First-principles data

* Ga2InScO6(10-10) slab (P-3m1, #164), d_slab = 8.6 Å: DFT-PBE ionization potential 6.42 eV
* InScN2(110) slab (P4/mmm, #123), d_slab = 9.2 Å: DFT (LDA) ionization potential 4.02 eV
* CdMgCl2Br2 (Cm, #8), two-dimensional (2D) nanosheet, 3-layer slab: RPBE+D3 (remark: doubtful) ionization potential 7.14 eV
* Ge2SSe (Pm, #6), two-dimensional (2D) nanosheet, number of layers: 1: DFT (LDA) ionization potential 4.87 eV [experiment: Ge2SSe (alloy, Pnma): ionisation energy 5.6 eV (XPS)]
* InLuO3(10-11) slab (R-3, #148), d_slab = 9.2 Å: HSE06@PBE ionization potential 6.39 eV
* Sr2NF (R-3m), (11-20) surface, 5.7 Å film: AM05 (remark: doubtful: the pseudopotential, basis or grid may have caused an error) ionization potential 1.16 eV
* InScO3(0001) slab (R-3, #148), d_slab = 19.1 Å: HSEsol ionization potential 7.25 eV
* BaSe2 (C2/c), (010) surface, 9.6 Å film: DFT-r2SCAN ionization potential 4.46 eV
* C (Fd-3m), (111) surface, 10.3 Å film, hydrogen-capped: DFT-HSE06 ionization potential 4.21 eV
* antifluorite Na2Se(110) slab (Fm-3m, #225), d_slab = 14.5 Å: DFT-r2SCAN ionization potential 4.80 eV
* Au2RbCsSe2(010) slab (Amm2, #38), d_slab = 7.2 Å: DFT-PBE ionization potential 4.25 eV
* rutile (TiO2), (110) slab, d_slab = 9.7 Å: PBE+U ionization potential 7.20 eV [experiment: ionisation energy 8.2 eV ((110) face)]
* CuLiClBr(11-20) slab (P3m1, #156), d_slab = 11.6 Å: r2SCAN+D3(BJ) ionization potential 5.50 eV
* Zn2SeTe (P3m1), (11-20) surface, 6.2 Å film: DFT (LDA) ionization potential 5.71 eV
* KCl(001) slab, d_slab = 12.5 Å: PBE0@PBE ionization potential 7.66 eV [experiment: KCl (Fm-3m): ionisation energy 8.72 eV (photoelectric threshold)]
* GaAlN2 (P3m1), (11-20) surface, 9.4 Å film: DFT-PBEsol ionization potential 5.87 eV